Calculated properties

Q: What does PBE give for Sc2InN3 (space group P-3m1) (-1.2% biaxial strain in the (0001) plane)?
A: The unit-cell edge length a is 3.208 Å, the length of lattice vector c is 7.894 Å, the theoretical density is 5.825 g/cm3, the nearest-neighbor distance averaged over all atoms is 2.253 Å, the shortest center-to-vertex distance in the N coordination polyhedron is 2.235 Å and the longest N–neighbour distance in the first coordination sphere is 2.317 Å.

Q: What does PBE give for tetragonal ZrO2?
A: The unit-cell edge length a is 3.621 Å, the length of lattice vector c is 5.283 Å, the theoretical density is 5.907 g/cm3 and the nearest-neighbor distance averaged over all atoms is 2.078 Å.
Experiment gives it a = 5.11 Å (tetragonal, face-centred fluorite-type cell) and a density of 6.05 g/cm³ (tetragonal, ceramic, Y2O3-stabilised (Y-TZP)).

Q: What does PBE give for beta-Ge3N4 (space group P63/m) (-1.6% uniaxial strain along [0001])?
A: The unit-cell edge length a is 8.155 Å, the length of lattice vector c is 3.064 Å, the theoretical density is 5.154 g/cm3, the nearest-neighbor distance averaged over all atoms is 1.845 Å, the shortest center-to-vertex distance in the N coordination polyhedron is 1.844 Å and the longest N–neighbour distance in the first coordination sphere is 1.864 Å.
In the lab, unstrained Ge3N4 (phase not stated) shows a density of 5.25 g/cm³ (300 K). In the lab, unstrained Ge3N4 (β, P63/m) shows a = 8.038, c = 3.074 Å.

Task: estimate the r²SCAN result for Nb3Ir (space group Pm-3n).
Answer: unit-cell edge length a 5.147 Å, theoretical density 11.47 g/cm3, nearest-neighbor distance averaged over all atoms 2.649 Å, shortest center-to-vertex distance in the Ir coordination polyhedron 2.877 Å and longest Ir–neighbour distance in the first coordination sphere 2.877 Å
As measured, it has a = 5.135 Å (experimental value quoted from ICSD 640833) and a density of 11.52 g/cm³.

Task: estimate the PBE result for tetragonal Ho7Co4InGe12 (space group #83).
Answer: unit-cell edge length a 10.35 Å and length of lattice vector c 4.192 Å
In the lab, Ho7Co4InGe12 (P4/m) shows a = 10.357, c = 4.154 Å (293 K, diffraction).

Task: estimate the PBEsol result for rhombohedral ZrTiN2 (space group #166) ((0001)-plane biaxial strain: -1%).
Answer: unit-cell edge length a 3.077 Å, length of lattice vector c 15.29 Å, theoretical density 6.640 g/cm3, nearest-neighbor distance averaged over all atoms 2.160 Å, shortest center-to-vertex distance in the Zr coordination polyhedron 2.243 Å and longest Zr–neighbour distance in the first coordination sphere 2.243 Å

Q: What does r²SCAN give for CuBiO2 (space group Immm) (-0.75% biaxial strain in the (010) plane)?
A: The unit-cell edge length a is 3.961 Å, the unit-cell parameter b is 5.943 Å, the length of lattice vector c is 11.11 Å, the theoretical density is 7.734 g/cm3, the nearest-neighbor distance averaged over all atoms is 1.911 Å and the shortest center-to-vertex distance in the O coordination polyhedron is 1.817 Å.

Q: What does PBEsol give for sinoite (Si2N2O) (at a pressure of 16 GPa)?
A: The unit-cell edge length a is 8.548 Å, the unit-cell parameter b is 5.139 Å, the length of lattice vector c is 4.673 Å, the theoretical density is 3.242 g/cm3, the nearest-neighbor distance averaged over all atoms is 1.652 Å and the shortest center-to-vertex distance in the O coordination polyhedron is 1.620 Å.
Measurements on Si2N2O (Cmc21) find a = 8.872, b = 5.492, c = 4.849 Å (diffraction, on the paper's own axes). Measurements on Si2N2O (sinoite, Cmc21) at ambient pressure find a density of 2.84 g/cm³ (calculated density).

Q: What does r²SCAN give for orthorhombic ZnHgSSe (space group #25) ((001)-plane biaxial strain: -3%)?
A: The unit-cell edge length a is 3.920 Å, the unit-cell parameter b is 3.968 Å, the length of lattice vector c is 6.097 Å, the theoretical density is 6.600 g/cm3, the nearest-neighbor distance averaged over all atoms is 2.422 Å and the shortest center-to-vertex distance in the Zn coordination polyhedron is 2.345 Å.

Q: What does PBE give for BCT-ZnO (+1% strain applied along the [001] axis)?
A: The unit-cell edge length a is 5.598 Å, the length of lattice vector c is 3.320 Å, the theoretical density is 5.196 g/cm3, the nearest-neighbor distance averaged over all atoms is 1.974 Å, the shortest center-to-vertex distance in the Zn coordination polyhedron is 1.974 Å and the longest Zn–neighbour distance in the first coordination sphere is 2.044 Å.
In experiments on unstrained ZnO (zincite, P63mc), the density is 5.68 g/cm³ (from specific gravity).

Task: estimate the PBEsol result for tetragonal Mn2Co5Ni (space group #123) (remark: doubtful).
Answer: unit-cell edge length a 2.423 Å, length of lattice vector c 13.90 Å, theoretical density 9.426 g/cm3 and nearest-neighbor distance averaged over all atoms 2.421 Å

Task: estimate the PBE+D3(BJ) result for rhombohedral Ga2TeSe (space group #160) ((0001)-plane biaxial strain: +1%).
Answer: unit-cell edge length a 3.977 Å, length of lattice vector c 24.10 Å, theoretical density 5.221 g/cm3, nearest-neighbor distance averaged over all atoms 2.519 Å, shortest center-to-vertex distance in the Te coordination polyhedron 2.647 Å and longest Te–neighbour distance in the first coordination sphere 2.647 Å

Q: What does PBE give for monoclinic MgCdZnO3 (space group #8) ((001)-plane biaxial strain: +3%)?
A: The unit-cell edge length a is 12.64 Å, the unit-cell parameter b is 3.494 Å, the length of lattice vector c is 7.916 Å, the theoretical density is 4.914 g/cm3, the nearest-neighbor distance averaged over all atoms is 2.045 Å and the shortest center-to-vertex distance in the Zn coordination polyhedron is 1.995 Å.

Task: estimate the rVV10 result for trigonal WMo3S4Te4 (space group #156).
Answer: unit-cell edge length a 3.402 Å, length of lattice vector c 26.64 Å, theoretical density 6.905 g/cm3 and nearest-neighbor distance averaged over all atoms 2.585 Å

Q: What does PBEsol give for tetragonal TaSbO5 (space group #107) (at a pressure of 20 GPa)?
A: The unit-cell edge length a is 5.254 Å, the length of lattice vector c is 7.880 Å, the theoretical density is 5.843 g/cm3 and the nearest-neighbor distance averaged over all atoms is 1.823 Å.

Task: estimate the PBEsol result for trigonal Ga2NP (space group #156) (at a pressure of 5 GPa).
Answer: unit-cell edge length a 3.450 Å, length of lattice vector c 5.778 Å, theoretical density 5.143 g/cm3, nearest-neighbor distance averaged over all atoms 2.040 Å, shortest center-to-vertex distance in the N coordination polyhedron 1.936 Å and longest N–neighbour distance in the first coordination sphere 2.060 Å

Task: estimate the PBEsol result for InGa2P3 (space group Imm2) (at 2 GPa).
Answer: unit-cell edge length a 3.904 Å, unit-cell parameter b 11.74 Å, length of lattice vector c 5.551 Å, theoretical density 4.533 g/cm3, nearest-neighbor distance averaged over all atoms 2.362 Å and shortest center-to-vertex distance in the Ga coordination polyhedron 2.334 Å

Q: What does PBE+U give for orthorhombic BaYNiO4 (space group #62)?
A: The unit-cell edge length a is 6.667 Å, the unit-cell parameter b is 5.686 Å and the length of lattice vector c is 9.941 Å.

Task: estimate the PBE result for TaNb3C2N2 (space group C2/m) (+1.5% biaxial strain in the (100) plane).
Answer: unit-cell edge length a 10.34 Å, unit-cell parameter b 3.188 Å, length of lattice vector c 5.545 Å, theoretical density 9.476 g/cm3, nearest-neighbor distance averaged over all atoms 2.209 Å and shortest center-to-vertex distance in the Nb coordination polyhedron 2.197 Å

Task: estimate the PBEsol result for Ge2BiSb3Te8 (space group Cm) (+3% uniaxial strain along [010]).
Answer: unit-cell edge length a 25.80 Å, unit-cell parameter b 4.377 Å, length of lattice vector c 7.311 Å, theoretical density 7.018 g/cm3, nearest-neighbor distance averaged over all atoms 2.961 Å and shortest center-to-vertex distance in the Sb coordination polyhedron 2.972 Å

Q: What does PBE give for monoclinic Ni2Cu3 (space group #12) ((001)-plane biaxial strain: +2%)?
A: The unit-cell edge length a is 8.126 Å, the unit-cell parameter b is 3.667 Å, the length of lattice vector c is 5.711 Å, the theoretical density is 8.737 g/cm3, the nearest-neighbor distance averaged over all atoms is 2.499 Å and the shortest center-to-vertex distance in the Cu coordination polyhedron is 2.496 Å.

Task: estimate the PBE result for trigonal Ge2Si (space group #156).
Answer: unit-cell edge length a 4.006 Å, length of lattice vector c 19.58 Å, theoretical density 4.231 g/cm3, nearest-neighbor distance averaged over all atoms 2.431 Å and d_min(Si–any atom) 2.361 Å

Q: What does PBE give for orthorhombic Nb3CN2 (space group #71)?
A: The unit-cell edge length a is 3.131 Å, the unit-cell parameter b is 4.426 Å, the length of lattice vector c is 9.519 Å, the theoretical density is 8.026 g/cm3 and the nearest-neighbor distance averaged over all atoms is 2.189 Å.

Task: estimate the rev-vdW-DF2 result for orthorhombic Sn2BiTaO6 (space group #25).
Answer: unit-cell edge length a 3.887 Å, unit-cell parameter b 7.977 Å, length of lattice vector c 5.344 Å, theoretical density 7.249 g/cm3 and nearest-neighbor distance averaged over all atoms 2.071 Å